First-principles data

orthorhombic magnesium zinc sulfide MgZn3S4 in No. 38 | r2SCAN | formation energy per atom -1.15 eV per atom
tetragonal Bi2TmSe4Br in No. 123 | HSE06 | net magnetic moment μ 0.23 μ_B/atom
monoclinic tin hydride SnH4 in No. 15 | HSE06+D3 | calculated electronic band gap 6.34 eV
2H-CuScO2, [0001]–[11-20] shear strain: +3.38% | HSE06 | calculated E_g (direct) 3.774 eV; vs experiment: unstrained CuScO2 (3-layer polytype, R-3m): optical gap 3.88 eV (powder, UV-vis absorption spectra)
HfSiO4 in I41/amd, -3% uniaxial strain along [110] | HSE06 | calculated electronic band gap 7.17 eV; vs experiment: unstrained HfSiO4 (amorphous): band gap 6.0 eV
trigonal BiBaSbO6 in No. 149 | HSE06+BSE | ground-state direct-exciton binding energy 0.857 eV | excitation energy of the lowest-lying bright excitonic state 2.746 eV
tetragonal Cs-Na-Au compound CsNa2Au3 in No. 123 | r2SCAN | density of states within about 0.2 eV of the Fermi energy 0.190 states/eV per atom
cubic zinc tin oxide Zn6SnO8 in No. 225 | PBEsol | lowest optical phonon frequency at Γ (imaginary shown as negative) 57.50 cm^-1 | birefringence Δn (n_e − n_o) 0.000
monoclinic Ga4Ni4SiGe in No. 12 | LDA (remark: doubtful: it includes the strain energy of another functional's geometry) | formation energy per atom -0.43 eV per atom
rhombohedral La2AsTe in No. 160 | PBEsol | formation energy per atom -1.57 eV per atom
trigonal Ga3InTe3Se in No. 156, (0001)-plane biaxial strain: -0.75% | PET-OMat-S+D3(BJ) (machine-learned potential) (remark: without LO-TO splitting) | highest phonon wavenumber at q = 0 (without LO–TO splitting) 280 cm^-1
TaPt2S3Se3 in P3m1, -1.6% uniaxial strain along [1-100] | r2SCAN+rVV10 | density of states within about 0.2 eV of the Fermi energy 0.234 states/eV per atom